DFT results

Crystal, Symmetry, Case, Theory, Remark, Result, observed
AlB2P3, Cmc21, "(110) surface, 10.3 Å film", LDA, -, ionization potential 5.4 eV, -
HfTiO4 (1 0 0), "I-4m2, No. 119", t_film = 3.9 Å, PBE, -, mean distance to the nearest neighbour 1.904 Å; distance between the film's outermost nuclei 3.260 Å; shortest distance between two atoms 1.790 Å, -
β-KBiS2 (10-10), -, t_film = 7.2 Å, r²SCAN, -, ionization potential 4.5 eV, -
orthorhombic BaTiO3, -, "Cl dopant on an O site (Cl_O) (next to 2 Ti), with 16.7% chlorine", PBEsol, -, lattice constant a 4.330 Å; lattice constant b 5.683 Å; lattice constant c 5.683 Å; mean distance from the doped site to its 2 nearest neighbours 2.403 Å; change in volume per atom 10.28 %, -
AlCu (10-10), "R-3m, No. 166", t_film = 4.0 Å, PBE, -, mean distance to the nearest neighbour 2.511 Å; distance between the film's outermost nuclei 2.665 Å; shortest distance between two atoms 2.496 Å, -
RuNiAgAl2, I4mm, -, PBEsol, -, lattice constant a 2.976 Å; lattice constant c 15.16 Å, -
Pd4ZrSi, P-6, -, PBE, -, energy of formation -0.6 eV per atom, -
Hf2SSe3, "P3m1, No. 156", "P dopant on a S site (P_S), 1 out of 4", PBE+D3(BJ), doubtful, substitution energy 2.4 eV, -
Ga2SbBi (11-20), "R3m, No. 160", t_film = 9.0 Å, PBE, -, mean distance to the nearest neighbour 2.709 Å; distance between the film's outermost nuclei 7.510 Å; shortest distance between two atoms 2.681 Å, -
Al4BSb5, "Imm2, No. 44", -, PBEsol, doubtful, mean electron mass 0.15 electron masses, -
Sn3Si3N8, "P-6, No. 174", "O dopant on a N site (O_N) (next to 3 Si), 1 out of 16", mBJ, doubtful, net spin moment of the cell 0.234 μB; largest spin moment on one atom 0.010 μB, -
CuSe2, Pa-3, "(001) surface, 12.1 Å film", PBEsol, -, density of states within about 0.2 eV of the Fermi level 0.564 states/eV per atom, -
chalcopyrite CuBS2, -, "I dopant on a S site (I_S), 1 out of 16", MS2, -, net spin moment of the cell 1 μB; largest spin moment on one atom 0.179 μB, -
InAlPAs, "R3m, No. 160", -, HSE06@PBE, -, calculated smallest direct gap 1.294 eV, -
wurtzite InP (11-20), -, t_film = 6.3 Å, r²SCAN, -, electron affinity 4.1 eV, "InP (zinc blende, F-43m): electron affinity 4.38 eV (300 K)"
GaAlN2, R3m, "(11-20) surface, 9.4 Å film", PBEsol, -, surface energy 2.2 J/m², -
KAsF6 (11-20), "R-3, No. 148", t_film = 3.7 Å, HSE06@PBE, -, calculated smallest direct gap 8.378 eV, -
rhombohedral GeSe, -, -, HSE06@PBE, -, calculated smallest direct gap 0.583 eV, "GeSe (Pnma): smallest direct gap 1.15 eV (single crystal, room-temperature absorption)"
BaZn2Sn2 (1 0 0), "P4/nmm, No. 129", t_film = 4.7 Å, PBEsol, -, work function 3.5 eV, -
Cu4ZnHgSi2Se8, "C2, No. 5", -, PBE, doubtful: the gap is so narrow that the bands may be inverted, mean electron mass 0.05 electron masses, -
ZrTiO4, I-4m2, "Sb substituting for Ti, 1 in 5", PBE, -, net spin moment of the cell 0.999 μB; largest spin moment on one atom 0.199 μB, -
Rb2LiInCl6, "R-3m, No. 166", -, r2SCAN+D3(BJ), -, calculated band gap 4.0 eV, -
Hg2MgS2Se (1 0 0), "I-4m2, No. 119", t_film = 8.4 Å, revPBE+D3(BJ), doubtful: it includes the strain energy of another functional's geometry, surface energy 0.5 J/m², -
HfSSe, "P21/m, No. 11", -, PBE+D3(BJ), -, hole mass (harmonic mean over directions) 0.524 m_e, -
PbSe, -, 2D form, PBEsol, -, hole mass (harmonic mean over directions) 0.112 m_e, -
sillimanite (Al2SiO5), Pnma, "P substituting for O (next to 1 Si), 1 in 20", HSE06, -, calculated widest gap near the Fermi level 2.339 eV; calculated gap between filled and empty levels 1.814 eV; net spin moment of the cell 1 μB; largest spin moment on one atom 0.379 μB, "undoped Al2SiO5 (Pnma): band gap 9.1 eV (single crystal, XPS valence edge plus core-level electron energy loss onset)"
AgCu2Al3, P2/m, -, EAM (force field), doubtful: it relaxed to a cell whose proportions differ from the given one's by over 8%, volume 15 Å³ per atom, -
wurtzite CuI (10-10), -, t_film = 3.7 Å, PBE+D3, -, electron affinity 2.2 eV, CuI (F-43m): electron affinity 3 eV
BN, -, "Ge dopant on a N site (Ge_N) in a sheet, 1 out of 16", optB86b-vdW, doubtful: it includes the strain energy of another functional's geometry, substitution energy 8.0 eV, -
Al2NP, R3m, "(11-20) surface, 3.4 Å film", PBE, -, mean distance to the nearest neighbour 1.934 Å; distance between the film's outermost nuclei 2.657 Å; shortest distance between two atoms 1.808 Å, -
SnCuO2, "P4mm, No. 99", -, rVV10, doubtful, density of states within about 0.2 eV of the Fermi level 0.357 states/eV per atom, -
β-V2O5, -, "2D form, layer count 1", optB88-vdW, -, mean electron mass 0.69 electron masses, -